La2S3 in Pnma; r2SCAN+D4; a-axis lattice constant: 7.596 angstrom; cell parameter along the b axis: 4.152 angstrom; c lattice constant: 15.860 angstrom; vs lab value: a = 7.66, b = 4.22, c = 15.95 Å (diffraction, on the paper's own axes)